Calculations on a (110)-oriented zincblende hafnium monocarbide surface (film 10.7 angstroms in thickness) with HSE06 yield a calculated band gap of 0.83 eV.
Calculations on a (11-20)-oriented Ag1 Hg2 In1 Y4 surface (space group R-3m) (film 12.9 angstroms in thickness) with LDA yield a calculated band gap of 0.00 eV.
Calculations on As1 Ba6 Bi1 N2 (space group Fm-3m) with HSE06 yield a calculated band gap of 0.65 eV.
With HSE06@PBE, we obtain for h-MgO (space group P63/mmc) a calculated band gap of 4.87 eV. When MgO (Fm-3m) is measured, the band gap is 7.6 eV.
Calculations on Mo2 N3 Zr1 (space group Cmc21) with BLYP yield a calculated band gap of 0.00 eV.
Calculations on a (100)-oriented Ge1 Pb2 surface (space group I-4m2) (film 7.0 angstroms in thickness) with PBE yield a calculated band gap of 0.00 eV.
With PBE, we obtain for ferroelectric LN a calculated band gap of 3.43 eV. In experiments on it, the band gap is 4.0 eV (approximate value).
With LDA, we obtain for a (11-20)-oriented F4 La1 Rb1 surface (space group R-3m) (film 4.2 angstroms in thickness) a calculated band gap of 6.06 eV.
Calculations on a (110)-oriented antifluorite lithium sulphide surface (space group Fm-3m) (film 8.1 angstroms in thickness) with HSE06@PBE yield a calculated band gap of 4.52 eV.
Calculations on a two-dimensional crystal of Bi1 Ge1 Sb1 Se2 Te2 with PBEsol yield a calculated band gap of 0.85 eV.
With PBE, we obtain for a two-dimensional crystal of Bi2 Se1 Te2 a calculated band gap of 0.87 eV.
With LDA, we obtain for a (11-20)-oriented Pb1 Se1 Sn1 Te1 surface (space group R3m) (film 4.5 angstroms in thickness) a calculated band gap of 1.12 eV.
With PBE, we obtain for a (11-20)-oriented Br2 K1 Tl1 surface (space group P-3m1) (film 4.5 angstroms in thickness) a calculated band gap of 3.40 eV.
Calculations on face-centered cubic palladium with optB86b-vdW yield a calculated band gap of 0.00 eV. When it is measured, the band gap is 0 eV (a metal, no gap).
With PBEsol, we obtain for a (11-20)-oriented Sb2 Sr1 Zn2 surface (space group P-3m1) (film 6.7 angstroms in thickness) a calculated band gap of 0.43 eV. When bulk Sb2 Sr1 Zn2 (P-3m1) is measured, the band gap is 0.27 eV (polycrystal, thermal gap from the Seebeck maximum).
Calculations on a (0001)-oriented hexagonal chromium disilicide surface (film 10.6 angstroms in thickness) with r2SCAN (remark: doubtful) yield a calculated band gap of 0.00 eV. Experiment gives bulk CrSi2 (P6222) a band gap of 0.35 eV.
With PBEsol, we obtain for the (100) surface of MoSi2-type FeAl2 (space group I4/mmm) (7.4 Å film) (remark: doubtful) a calculated band gap of 0.00 eV.
With B3LYP, we obtain for GeSe2 (germanium diselenide) (space group Ibam) a calculated band gap of 1.82 eV. Experiment gives GeSe2 (amorphous) an optical gap of 2.2 eV (optical absorption).
With rVV10, we obtain for HfZrS4 (space group P-1) a calculated band gap of 0.75 eV.
Calculations on Cd1 Hg1 S1 Se1 (space group P3m1) with HSE06+D3(BJ) yield a calculated band gap of 0.72 eV.
Calculations on a two-dimensional crystal of Hf1 S4 Sn1 (space group P2/m) (1 ML) with LDA yield a calculated band gap of 0.21 eV.
Calculations on a (100)-oriented Ga2 Li1 Na1 Te4 surface (space group I-4) (film 13.5 angstroms in thickness) with HSE06@PBE yield a calculated band gap of 2.27 eV.
With HSE06, we obtain for a two-dimensional crystal of Ge1 Sb2 Se4 (space group R3m) (1 ML) a calculated band gap of 0.30 eV.
With PBE, we obtain for Cl1 Cs1 I2 Sr1 (space group Pm) a calculated band gap of 3.89 eV.
Calculations on O10 P2 Ta1 V1 (space group Cm) with HSE06 yield a calculated band gap of 3.08 eV.
Calculations on a (11-20)-oriented Al2 Ga1 In2 P5 surface (space group R3m) (film 4.0 angstroms in thickness) with LAK yield a calculated band gap of 2.53 eV.
Calculations on a (001)-oriented ordered Si0.5Ge0.5 surface (space group C2/c) (H-capped slab of thickness 13.9 Å) with r2SCAN yield a calculated band gap of 1.19 eV. Measurements on Si0.5Ge0.5 (alloy, amorphous) find an optical gap of 1.45 eV (film, hydrogenated a-Si,Ge:H, about 50 at.% Ge, glow discharge, Tauc plot).
With HSE06@PBE, we obtain for a two-dimensional crystal of SnO (stannous oxide) (space group Pmn21) (3-layer slab) a calculated band gap of 2.53 eV. In experiments on SnO (P4/nmm), the optical gap is 4.2 eV (nanostructure, 1 layer, electron energy-loss onset).
Calculations on SnF4 (tin tetrafluoride) (space group I4/mmm) with PBE+D3(BJ) yield a calculated band gap of 3.09 eV.
With HSE06@PBE, we obtain for the (111) surface plane of diamond (carbon) (H-capped slab of thickness 6.2 Å) a calculated band gap of 3.67 eV. Measurements on bulk C (diamond, Fd-3m) find a band gap of 5.5 eV (bulk).
With PBEsol, we obtain for a (11-20)-oriented Hg1 S1 Se1 Zn1 surface (space group R3m) (film 4.1 angstroms in thickness) a calculated band gap of 1.74 eV.
Calculations on B1 H1 In1 K1 O9 P2 (space group P-1) with PBE yield a calculated band gap of 4.07 eV.